thallium gallium aluminum phosphide (TlGa<sub>2</sub>AlP<sub>4</sub>) (Pm, monoclinic) was studied in DFT (PBE), where its formation energy per atom equals -0.3 eV/atom.

Within DFT (PBEsol), palladium manganese antimonide (PdMnSb) (I-4m2, tetragonal) (remark: not the ground state) is found to have a formation energy per atom of -0.1 eV/atom.

Within MACE-MPA-0 (machine-learned potential), YSc2N3 (Immm) is found to have a formation energy per atom of -1.8 eV/atom.

Within SevenNet-0 (machine-learned potential), PrGa<sub>2</sub>Al<sub>2</sub> intermetallic (I4/mmm, tetragonal) is found to have a formation energy per atom of -0.5 eV/atom.

Within r2SCAN meta-GGA, In<sub>2</sub>Al<sub>2</sub>SbPAs<sub>2</sub> (P1, triclinic) (67% unlike-species pairs, P1 ordering) is found to have a formation energy per atom of -0.4 eV/atom.

Within DFT (PBEsol), an ultrathin sheet of Bi<sub>4</sub>Sb<sub>2</sub>Se<sub>9</sub> is found to have a formation energy per atom of -0.3 eV/atom.

Within DFT (PBE), Na4BaN2 (I41/amd) is found to have a formation energy per atom of 0.1 eV/atom.

Within r2SCAN meta-GGA, Hf<sub>2</sub>NbCN<sub>2</sub> (P-3m1, trigonal) is found to have a formation energy per atom of -1.5 eV/atom.

Within SevenNet-0 (machine-learned potential), hafnium tin oxide (HfSn<sub>3</sub>O<sub>8</sub>) (P2, monoclinic) is found to have a formation energy per atom of -2.1 eV/atom.

Sn3Si4Ge7 (Cm) was studied in PET-OMat-S (machine-learned potential), where its formation energy per atom equals 0.1 eV/atom.

hafnium niobium oxide (HfNb<sub>3</sub>O<sub>8</sub>) (C2/m, monoclinic) was studied in DFT (PBEsol), where its formation energy per atom equals -2.8 eV/atom.

Within DFT-LDA, NbSn3S8 (Pm) (remark: doubtful: it includes the strain energy of another functional's geometry) is found to have a formation energy per atom of -0.6 eV/atom.

BaPtAl intermetallic (P-6m2, hexagonal) was studied in RPBE (remark: doubtful: it includes the strain energy of another functional's geometry), where its formation energy per atom equals -0.7 eV/atom.

Within PW91, ruthenium platinum nickel germanide (RuPtNi<sub>2</sub>Ge<sub>4</sub>) (Pm, monoclinic) (remark: doubtful: it includes the strain energy of another functional's geometry) is found to have a formation energy per atom of -0.3 eV/atom.

Within DFT (PBE), Hf2CoP2 (P63/mmc) is found to have a formation energy per atom of -1.1 eV/atom.

Hf3NbO8 (P-4m2) was studied in optB88-vdW (remark: doubtful: it includes the strain energy of another functional's geometry), where its formation energy per atom equals -3.5 eV/atom.

Within MACE-MPA-0 (machine-learned potential), SrZrO<sub>2</sub>Te (P4/mmm, tetragonal) is found to have a formation energy per atom of -2.2 eV/atom.

Sn<sub>2</sub>ZnSeTe<sub>2</sub> (P3m1, trigonal) was studied in rSCAN (remark: doubtful: it includes the strain energy of another functional's geometry), where its formation energy per atom equals -0.3 eV/atom.

Within r2SCAN meta-GGA, anhydrite (anhydrous calcium sulfate) (Cmcm, orthorhombic) is found to have a formation energy per atom of -2.4 eV/atom. Experimentally, CaSO4 (Cmcm) has a formation enthalpy of -1434.1 kJ/mol (insoluble form, 298 K).

Ta<sub>2</sub>SiGe (Pmmm, orthorhombic) was studied in DFT (PBE), where its formation energy per atom equals -0.1 eV/atom.

Within MACE-MPA-0+D3(BJ) (machine-learned potential), titanium zirconium oxide (TiZrO<sub>4</sub>) (I4<sub>1</sub>/a, tetragonal) is found to have a formation energy per atom of -3.4 eV/atom. When TiZrO4 (alloy, Pbcn) is measured, the formation enthalpy is -2024 kJ/mol (298 K, oxide-melt solution calorimetry).

Within DFT (PBE), niobium tantalum vanadium silicide (NbTaV<sub>2</sub>Si<sub>4</sub>) (Pmmm, orthorhombic) (remark: doubtful: it includes the strain energy of another functional's geometry) is found to have a formation energy per atom of -0.3 eV/atom.

Within DFT-LDA, Sc3B5N8 (P3m1) (remark: doubtful: it includes the strain energy of another functional's geometry) is found to have a formation energy per atom of -0.7 eV/atom.

HfTi3Si4 (Pmmm) was studied in LAK (remark: doubtful: it includes the strain energy of another functional's geometry), where its formation energy per atom equals -0.4 eV/atom.

Within PET-OMat-S (machine-learned potential), W3HfS8 (P-6m2) (remark: doubtful: it includes the strain energy of another functional's geometry) is found to have a formation energy per atom of -0.9 eV/atom.

lithium vanadium telluride (Li<sub>3</sub>VTe<sub>4</sub>) (Pm-3m, cubic) was studied in LAK (remark: doubtful: it includes the strain energy of another functional's geometry), where its formation energy per atom equals 0.0 eV/atom.

Within r2SCAN meta-GGA, tungsten manganese boride (W<sub>2</sub>MnB<sub>2</sub>) (P4/mbm, tetragonal) (remark: doubtful: it includes the strain energy of another functional's geometry) is found to have a formation energy per atom of -0.4 eV/atom.

Within rev-vdW-DF2, Sr<sub>2</sub>SbNbO<sub>6</sub> (Pmm2, orthorhombic) is found to have a formation energy per atom of -2.6 eV/atom.

Pt3RuGe2Si2 (Pm) was studied in DFT (PBE) (remark: doubtful: it includes the strain energy of another functional's geometry), where its formation energy per atom equals -0.5 eV/atom.

Ni2GeSi (Pmm2) was studied in r2SCAN+rVV10 (remark: doubtful: it includes the strain energy of another functional's geometry), where its formation energy per atom equals -0.2 eV/atom.

Ge2BiSbTe5 (P1) (P1 order with 33% unlike pairs) was studied in DFT (PBEsol), where its formation energy per atom equals -0.1 eV/atom.

Within PBEsol+SOC, NbW<sub>2</sub> intermetallic (P-3m1, trigonal) (remark: doubtful: it includes the strain energy of another functional's geometry) is found to have a formation energy per atom of 0.4 eV/atom.